Calculated properties

Task: estimate the DFT (r2SCAN) result for the neutral N vacancy (VN) (site 1 of 6) in ScAl2N3 [Cm, no. 8] (vs. pure elements, 36 atoms/cell).
Answer: ΔE_f 4.59 eV

Q: What does DFT (LDA) give for a two-dimensional structure of ScSe2 [P-1, no. 2] (layer number N = 1)?
A: The computed energy gap is 1.60 eV.

Q: What does HSEsol give for CaCu2As2 [P4/nmm]?
A: The computed energy gap is 0.00 eV.

Task: estimate the DFT-PBEsol result for Pt3Cu4(101) [I4/mmm, no. 139] (8.2 Å thick film).
Answer: specific surface energy 2.14 J m⁻²

Q: What does DFT-PBEsol give for Ga2PBi(110) [I-42d, no. 122] (4.2 Å thick film)?
A: The EA is 3.66 eV.

As measured, KIO3 (P1) has a volume of 17.76 Å³/atom (diffraction).
Q: What does DFT (r2SCAN) give for KIO3 (potassium iodate) [Pmn2_1, no. 31]?
A: The V/N is 17.6 Å³ per atom.

Q: What does hybrid DFT (HSE06) give for a substitutional Ge impurity at the Sb site (GeSb) (site 1 of 3) in ordered Ga0.8Al0.2Sb [I-4m2, no. 119] (1/15 substitution)?
A: The substitution energy E_sub is 1.07 eV.

Task: estimate the rMS-RPBEl result for Sc2Rh3Ga(10-10) [P-3m1, no. 164] (11.4 Å thick film).
Answer: D(E) averaged from about 0.2 eV below to about 0.2 eV above E_F 0.444 states/eV per atom